First-principles data

NbSe2 in P63mc by r2SCAN+D3(BJ) => volume per atom 22 Å³/atom [lab value: NbSe2 (P-6m2): volume 21.56 Å³/atom (diffraction)]
tetragonal Ti6ZnSn intermetallic in P4/mmm, (2,2) superlattice by PBEsol => volume per atom 16 Å³/atom
orthorhombic ordered YSn0.5Ge0.5 in Amm2, (3,3) superlattice by HSE06 => volume per atom 25 Å³/atom
IrCoGe in P4/nmm by PET-OMat-S (machine-learned potential) => volume per atom 14 Å³/atom
trigonal TiGaRuIr intermetallic in P3m1, (3,3) superlattice by PBEsol => volume per atom 14 Å³/atom
InAl2GaAsPSb2 in P1, 1 + 1 superlattice by PBEsol => volume per atom 26 Å³/atom
Na2Cu2BrClI2 in P3m1, 2 + 2 superlattice by r²SCAN => volume per atom 30 Å³/atom
PtPdNiGa in Pmmm by PBEsol => volume per atom 13 Å³/atom
rhombohedral MgHf2C (magnesium hafnium carbide) in R-3m by HSE06 => volume per atom 18 Å³/atom
hcp In by LDA => volume per atom 25 Å³/atom [lab value: In (I4/mmm): volume 26.14 Å³/atom (diffraction)]
monoclinic ordered RbSr0.5Ca0.5As0.5P0.5 in Pm, (2,2) superlattice by PET-OMat-S (machine-learned potential) => volume per atom 37 Å³/atom
trigonal Mo2C (molybdenum carbide) in P-3m1 by r²SCAN => volume per atom 12 Å³/atom
orthorhombic Sr2LiAgIn4Sn2 in Amm2, (1,1) superlattice by PBEsol => volume per atom 26 Å³/atom
tetragonal ordered Ta0.5Nb0.5Al3 in P4/nmm, (2,2) superlattice by PET-OMAD-S (machine-learned potential) => volume per atom 16 Å³/atom
tetragonal Co2ZrGe2 (cobalt zirconium germanide) in I4/mmm by PBEsol => volume per atom 14 Å³/atom
MnFe in Cmcm by PBEsol => volume per atom 10 Å³/atom
tetragonal ordered Mo0.5W0.5 in P4/mmm, (3,3) superlattice by PET-OMAD-S (machine-learned potential) => volume per atom 16 Å³/atom
HgCN2 in R-3m by PET-MAD-S 1.6 (machine-learned potential) => volume per atom 14 Å³/atom [lab value: HgCN2 (P21/c): volume 15.25 Å³/atom (diffraction)]
orthorhombic LaCuZn2Si (lanthanum copper zinc silicide) in Imm2 by PET-OMat-S (machine-learned potential) => volume per atom 18 Å³/atom
orthorhombic MgIrRuCoC in Pmm2, (4,4) superlattice by PBEsol => volume per atom 12 Å³/atom
cubic FeCo2Si (iron cobalt silicide) in Fm-3m by r²SCAN => volume per atom 11 Å³/atom
trigonal HfSeTe in P-3m1 by rev-vdW-DF2 => volume per atom 27 Å³/atom
orthorhombic Y2CrFeIn intermetallic in Pmmm, (1,1) superlattice by r²SCAN => volume per atom 21 Å³/atom
cubic TiSe2 (titanium selenide) in Fd-3m by GFN1-xTB (tight binding) => volume per atom 21 Å³/atom [lab value: TiSe2 (P-3m1): volume 21.60 Å³/atom (diffraction)]